Q: What does HSEsol give for Cd3Zn5S8 (P3m1) (+1% uniaxial strain along [1-100])?
A: The theoretical direct band gap is 2.191 eV.

Q: What does HSE06@PBE give for Cd3Mg3S4Se2 (P3m1)?
A: The theoretical direct band gap is 2.062 eV.

Task: estimate the LDA result for GeSiO4 (C2) (+1.6% biaxial strain in the (001) plane, other dimensions held).
Answer: theoretical direct band gap 4.340 eV

Q: What does PBE give for InAl4GaN6 (P3m1)?
A: The theoretical direct band gap is 1.565 eV.

Task: estimate the PBEsol result for cubic PbHfO3 (Pm-3m) (starting symmetry: Pmmm).
Answer: theoretical direct band gap 2.393 eV
Measurements on PbHfO3 (perovskite, Pbam) find a band gap of 3.4 eV (optical measurement).

Q: What does HSE06@PBE give for HfGeO4 (P-4m2) (same cell size and shape as HfZrO4)?
A: The theoretical direct band gap is 1.212 eV.

Q: What does HSE06@PBE give for ZrRuN2 (R-3m) (strained +3.6% in shear between [0001] and [1-100])?
A: The theoretical direct band gap is 1.766 eV.

Task: estimate the HSEsol result for a nanosheet of InSbSeTe2.
Answer: theoretical direct band gap 1.150 eV

Q: What does HSE06@PBE give for Ga2SiO5 (Pnnm) (ε_biax = +1% in the (010) plane, all other strains zero)?
A: The theoretical direct band gap is 4.806 eV.

Task: estimate the HSE06@PBE result for Li6S2HI (C2).
Answer: theoretical direct band gap 4.749 eV

Q: What does HSE06 give for TlGaAl2Sb4 (P-4m2)?
A: The theoretical direct band gap is 0.409 eV.

Task: estimate the mBJ result for Mg2Cd3SeTe4 (Cm) (same cell size and shape as Mg2Zn3SeTe4).
Answer: theoretical direct band gap 1.747 eV

Task: estimate the HSE03 result for Ag2BiO3 (Pc).
Answer: theoretical direct band gap 1.438 eV
In experiments on Ag2BiO3 (Pnn2), the optical gap is 1.25 eV (roughly, at an unstated temperature, by spectroscopic ellipsometry, on a polycrystal).

Task: estimate the HSEsol result for LaYO3 (P3m1).
Answer: theoretical direct band gap 5.912 eV

Task: estimate the PBE result for LuTaO4 (I4_1md).
Answer: theoretical direct band gap 3.560 eV

Q: What does HSE06@PBE give for BeBr2 (P3_121)?
A: The theoretical direct band gap is 6.238 eV.

Q: What does HSE03 give for K2NiF4-type Sr2TiO4?
A: The theoretical direct band gap is 3.358 eV.

Q: What does PBE0@PBE give for InGa2N3 (Cm) (-1% biaxial strain in the (100) plane)?
A: The theoretical direct band gap is 2.264 eV.

Q: What does PBE give for Bi2O2Se (I4/mmm)?
A: The theoretical direct band gap is 1.255 eV.

Task: estimate the PBEsol0 result for PbAs2S4 (Pnma) (+1.5% biaxial strain in the (010) plane, other dimensions held).
Answer: theoretical direct band gap 2.249 eV

Q: What does HSE06@PBE give for InGa3Se3S (P3m1) ((0001) biaxial strain, ε = +1%)?
A: The theoretical direct band gap is 1.175 eV.

Q: What does HSE06@PBE give for AuBiSn2O6 (Pmm2)?
A: The theoretical direct band gap is 1.489 eV.

Task: estimate the B3LYP result for Pb3HfZr2Se9 (P3m1) (at 2 GPa).
Answer: theoretical direct band gap 1.445 eV

Q: What does PBE give for CdZnO2 (P3m1) (remark: doubtful: the gap is so narrow that the bands may be crossed or inverted)?
A: The theoretical direct band gap is 0.023 eV.

Task: estimate the LDA result for Hf2IrAgSn2 (R3m) (+1.6% [1-100] uniaxial strain, lateral dimensions fixed).
Answer: theoretical direct band gap 1.206 eV

Task: estimate the HSE06@PBE result for KBiO2 (R-3m) (5 GPa).
Answer: theoretical direct band gap 2.836 eV

Q: What does r2SCAN+D3(BJ) give for GeSi2N4 (Pm)?
A: The theoretical direct band gap is 4.004 eV.

Q: What does HSE06 give for Pb2SnTiO6 (R3m) (remark: doubtful: the step to a band edge, which was taken from another method's bands, may not hold here)?
A: The theoretical direct band gap is 4.329 eV.

Q: What does HSE06 give for O-form P2O5?
A: The theoretical direct band gap is 7.391 eV.

Task: estimate the WC result for GaAlPSb (I2_12_12_1).
Answer: theoretical direct band gap 0.348 eV

Task: estimate the HSE06 result for Mg3P2 (Pn-3m).
Answer: theoretical direct band gap 1.875 eV
Experiment gives Mg3P2 (Ia-3) a band gap of 1.6 eV (approximate value).

Task: estimate the PBE0@PBE result for antifluorite Li2S.
Answer: theoretical direct band gap 5.957 eV